Computed values

PBEsol run on Al2PdPtZr2 [P-6m2] finished: density = 8.861 g/cm³, mean distance to the nearest neighbour = 2.685 Å, lattice constant a = 4.525 Å, lattice constant c = 5.684 Å, mean distance from the Al site to its 3 nearest neighbours = 2.613 Å
r2SCAN run on Pb3Sn2ZnTe6 [C2/m] finished: density = 7.242 g/cm³, mean distance to the nearest neighbour = 3.032 Å, lattice constant a = 19.56 Å, lattice constant b = 4.525 Å, lattice constant c = 9.065 Å, β of the conventional cell = 105.0 °
r2SCAN run on TiRu7 [Fmm2] finished: density = 11.44 g/cm³, mean distance to the nearest neighbour = 2.628 Å, lattice constant a = 5.448 Å, lattice constant b = 8.608 Å, lattice constant c = 9.351 Å, mean distance from the Ti site to its 12 nearest neighbours = 2.691 Å
HSE06 run on Ag2LuLiP2 [P-3m1] finished: density = 7.390 g/cm³, mean distance to the nearest neighbour = 2.621 Å, lattice constant a = 4.204 Å, lattice constant c = 6.748 Å, mean distance from the Lu site to its 6 nearest neighbours = 2.872 Å
PBEsol run on Ag2Au2Al [C2/m] finished: density = 12.91 g/cm³, mean distance to the nearest neighbour = 2.722 Å, lattice constant a = 8.735 Å, lattice constant b = 4.016 Å, lattice constant c = 6.152 Å, β of the conventional cell = 130.6 °
PBEsol run on CuS [F-43m] finished: density = 4.717 g/cm³, mean distance to the nearest neighbour = 2.219 Å, lattice constant a = 5.125 Å, mean distance from the Cu site to its 4 nearest neighbours = 2.219 Å; vs experimental value: CuS (P63/mmc): density = 4.6 g/cm³ (288 to 298 K); CuS (zincblende, F-43m): a = 5.387 Å (film, electron diffraction)
r2SCAN run on La6N4TeS [C2/m] finished: density = 6.637 g/cm³, mean distance to the nearest neighbour = 2.672 Å, lattice constant a = 21.25 Å, lattice constant b = 3.872 Å, lattice constant c = 6.711 Å, β of the conventional cell = 108.1 °
PBEsol run on Sc3Ni2Hg [P4/mmm] finished: density = 7.352 g/cm³, mean distance to the nearest neighbour = 2.758 Å, lattice constant a = 3.154 Å, lattice constant c = 10.28 Å, mean distance from the Hg site to its 14 nearest neighbours = 3.139 Å
r2SCAN run on Cu2SrO2 [I41/amd] (remark: doubtful: two programs disagree under PBEsol) finished: density = 5.592 g/cm³, lattice constant c = 9.843 Å; vs experimental value: density = 5.51 g/cm³ (single crystal, direct density measurement), a = 5.469, c = 9.826 Å (powder)
r2SCAN run on Ni2TaSi3 [P-4m2] finished: density = 7.474 g/cm³, mean distance to the nearest neighbour = 2.386 Å, lattice constant a = 3.882 Å, lattice constant c = 5.640 Å, mean distance from the Ta site to its 4 nearest neighbours = 2.442 Å
r2SCAN run on LiInS2 [Pmn21] finished: density = 3.354 g/cm³, mean distance to the nearest neighbour = 2.406 Å, lattice constant a = 4.037 Å, lattice constant b = 8.141 Å, lattice constant c = 5.601 Å, mean distance from the Li site to its 4 nearest neighbours = 2.443 Å; vs experimental value: LiInS2 (orthorhombic, Pna21): density = 3.54 g/cm³
r2SCAN run on Li3Sr3P2Sb [P-62m] finished: density = 3.592 g/cm³, mean distance to the nearest neighbour = 2.965 Å, lattice constant a = 7.475 Å, lattice constant c = 4.465 Å, mean distance from the Li site to its 12 nearest neighbours = 3.240 Å
r2SCAN run on BiAlF6 [R-3] finished: density = 5.249 g/cm³, mean distance to the nearest neighbour = 1.868 Å, lattice constant a = 5.198 Å, lattice constant c = 14.19 Å, mean distance from the Al site to its 6 nearest neighbours = 1.809 Å
r2SCAN run on FeLa3Sb [P4mm] finished: density = 6.852 g/cm³, lattice constant a = 5.290 Å, lattice constant c = 5.147 Å, mean distance from the Sb site to its 12 nearest neighbours = 3.708 Å
HSE06 run on Na2N3Br [P4/mbm] finished: density = 2.663 g/cm³, mean distance to the nearest neighbour = 2.022 Å, lattice constant a = 5.545 Å, lattice constant c = 6.810 Å, mean distance from the Na site to its 4 nearest neighbours = 2.663 Å
r2SCAN run on Ru3V [Pmm2] finished: density = 10.94 g/cm³, mean distance to the nearest neighbour = 2.608 Å, lattice constant a = 2.754 Å, lattice constant b = 4.241 Å, lattice constant c = 4.602 Å, mean distance from the V site to its 12 nearest neighbours = 2.666 Å
r2SCAN run on Li2PdSb [F-43m] finished: density = 6.299 g/cm³, mean distance to the nearest neighbour = 2.747 Å, lattice constant a = 6.343 Å, mean distance from the Pd site to its 8 nearest neighbours = 2.747 Å
r2SCAN run on NaLiBeS2 [Ima2] finished: density = 2.051 g/cm³, mean distance to the nearest neighbour = 2.329 Å, lattice constant a = 5.418 Å, lattice constant b = 10.54 Å, lattice constant c = 5.846 Å, mean distance from Na to its 10 nearest neighbours = 2.938 Å
r2SCAN run on InAlS2Se [Cc] finished: density = 3.410 g/cm³, mean distance to the nearest neighbour = 2.336 Å, lattice constant a = 10.20 Å, lattice constant b = 10.01 Å, lattice constant c = 7.165 Å, β of the conventional cell = 130.7 °
r2SCAN run on Ru4V3Ti [Im-3m] finished: density = 9.145 g/cm³, mean distance to the nearest neighbour = 2.613 Å, lattice constant a = 6.034 Å, mean distance from V to its 8 nearest neighbours = 2.613 Å, mean distance from Ti to its 8 nearest neighbours = 2.613 Å
rVV10 run on As4Se5 [P21/m] finished: density = 4.539 g/cm³, mean distance to the nearest neighbour = 2.459 Å, lattice constant a = 7.564 Å, lattice constant b = 8.170 Å, lattice constant c = 8.375 Å, β of the conventional cell = 101.0 °
r2SCAN run on AlCsSe2 [Ama2] finished: density = 3.401 g/cm³, mean distance to the nearest neighbour = 2.707 Å, lattice constant a = 6.124 Å, lattice constant b = 13.13 Å, lattice constant c = 7.721 Å, mean distance from the Se site to its 2 nearest neighbours = 2.395 Å
r2SCAN run on chalcopyrite SnBeAs2 finished: density = 5.182 g/cm³, mean distance to the nearest neighbour = 2.363 Å, lattice constant a = 5.612 Å, lattice constant c = 11.29 Å, mean distance from the Be site to its 4 nearest neighbours = 2.278 Å
r2SCAN run on Sr2YScNi4Zn2 [C222] finished: density = 5.658 g/cm³, mean distance to the nearest neighbour = 2.636 Å, lattice constant a = 5.938 Å, lattice constant b = 11.24 Å, lattice constant c = 5.932 Å, mean distance from the Ni site to its 5 nearest neighbours = 2.598 Å